We ran a learned potential (on structures that it relaxed and DFT didn't) on ZrSnO₄ in No. 65 (ion: O, by: vacancy, directions: 1) and found that its O vacancy migration barrier along the lowest-energy path (machine-learning potential) is 1.42 eV.

When PtHg₂ in No. 189 is calculated with LDA, the cell volume per atom is 18.0 A^3/atom. As measured, PtHg2 (P4/mmm) has a volume of 21.33 Å³/atom (diffraction).

We ran r2SCAN on ZrOs2Si2 in Pbcm and found that its cell volume per atom is 14.9 A^3/atom.

We ran r2SCAN+D4 on a neutral N vacancy (VN) in Li₂ThN₂ in No. 164 (in the nitrogen-rich limit) and found that its energy of formation is 4.55 eV.

When KIr2B2 in I4/mmm is calculated with r2SCAN, the heat of formation is -0.34 eV atom⁻¹.

We ran PBEsol on epsilon-molybdenum trioxide and found that its mass density is 4.32 g cm⁻³ and its energy above the convex hull of competing phases is 38 meV/atom. When MoO3 (Pnma) is measured, the density is 4.7 g/cm³ (given as relative density).

When interstitial H in Mo2GeSi3 in P4mm is calculated with r2SCAN (remark: in a cell of 24 atoms), the H binding energy (one added atom) is -1.24 eV and the lattice volume expansion due to a single hydrogen interstitial is 3.1 Å3.

When Ca₄Y₂Ni₁₆Si₇ in No. 139 is calculated with r2SCAN, the heat of formation is -0.52 eV atom⁻¹.

When a (310)-oriented surface of Zr₃TiO in No. 221 is calculated with r2SCAN, the electron work function is 3.21 eV.

When BaAgAsS₃ in No. 14 is calculated with r2SCAN+rVV10, the shear elastic modulus is 18 GPa and the tensile modulus is 47 GPa.

When Mg4B6O13 in I-43m is calculated with r2SCAN, the cell volume per atom is 9.1 A^3/atom.

When a (103)-oriented surface of Nb₂Re in No. 139 is calculated with r2SCAN, the electron work function is 4.55 eV.

We ran r2SCAN+rVV10 on Rb₂Ge₂Se₅ in No. 215 and found that its magnetic moment per atom is 0.00 μB per atom.

We ran r2SCAN on mu-phase Ta₇Fe₆ and found that its bulk modulus K is 202 GPa.

We ran HSE06 on TaNS in No. 198 and found that its theoretical minimum vertical gap between the valence and conduction bands is 3.08 eV and its bandgap calculated with spin–orbit coupling (SOC) is 2.36 eV.

We ran r2SCAN on Hf₆Pd₄Pt₄Al₃Sn₃ in No. 115 and found that its shear elastic modulus is 52 GPa and its tensile modulus is 140 GPa.

We ran r2SCAN+U+rVV10 on ZnMo₂F₁₂ in No. 148 and found that its cell volume per atom is 12.9 A^3/atom.

When GeH₂TeO₆ in No. 1 is calculated with r2SCAN+rVV10, the cell volume per atom is 10.2 A^3/atom.

When interstitial H in NiCo3As4Te4 in R3 is calculated with r2SCAN, the change in total magnetization of the cell upon insertion of one H atom is 1 μB.

When Li24V8O31(O2) in Cm is calculated with r2SCAN, the cell volume per atom is 10.5 A^3/atom.

We ran r2SCAN on a (101̄)-oriented surface of Pt₄SnSi₃ in No. 4 and found that its electron work function is 4.56 eV.

When InBH4 in P42/nmc is calculated with r2SCAN, the theoretical band gap is 2.92 eV.

When Ag₄CdAl₃ in No. 156 is calculated with r2SCAN, the shear elastic modulus is 39 GPa and the tensile modulus is 103 GPa.

We ran r2SCAN on C15 HfCo2 in Fd-3m and found that its shear elastic modulus is 90 GPa and its tensile modulus is 233 GPa.

When ZnMo₃S₄ in No. 1 is calculated with HSE06, the theoretical minimum vertical gap between the valence and conduction bands is 1.88 eV.

We ran DD-RSH-CAM with r2SCAN's spin-orbit coupling on RaHfN2 in Pbca and found that its theoretical band gap is 2.97 eV.

We ran r2SCAN on Y₁₅ThO₂₄ in No. 148 (remark: the magnetic order is undecided) and found that its max. atomic moment is 0.05 μB and its J_s is 0.02 T.

When Ca2NiCoN2 in P42/mnm is calculated with r2SCAN, the heat of formation is -0.73 eV atom⁻¹.

We ran r2SCAN on CsLuO2 in I-42d and found that its heat of formation is -2.85 eV atom⁻¹.

When Hf₂TiO₆ in No. 136 is calculated with HSE06, the theoretical minimum vertical gap between the valence and conduction bands is 4.36 eV.

When a (11̄0)-oriented surface of Tm₃Bi₁₃O₂₄ in No. 1 is calculated with r2SCAN, the surface energy per unit area is 0.56 J/m^2.

When V₄InB₄ in No. 59 is calculated with r2SCAN, the mass density is 6.26 g cm⁻³, the energy above the convex hull of competing phases is 98 meV/atom, the E_coh is 5.81 eV atom⁻¹ and the total DOS at the Fermi energy is 0.42 per eV per atom.